{"formula": "BaPd2S4", "sg": "P21/m, #11", "xc": "hybrid DFT (HSE06)", "computed least direct gap [eV]": 1.95}
{"formula": "Th2RhIrSi2", "sg": "P-6m2, #187", "xc": "DFT (r2SCAN)", "net moment [μB per atom]": 0.00}
{"formula": "KBiO2", "sg": "C2/c, #15", "measured": "volume 18.92 Å³/atom (diffraction)", "xc": "r2SCAN+rVV10", "volume [Å³ per atom]": 18.4}
{"formula": "RbNdO2", "sg": "R-3m", "xc": "DFT (r2SCAN)", "remark": "4f levels left out", "computed band gap [eV]": 3.87}